Calculated properties

F₂HK (No. 194) was studied in r2SCAN, where its bulk modulus equals 25 GPa. As measured, F2HK (I4/mcm) has a bulk modulus of 25.1 GPa (powder).

Within PBEsol, FO₄RbS (No. 2) is found to have a volume of 16 Å³ per atom.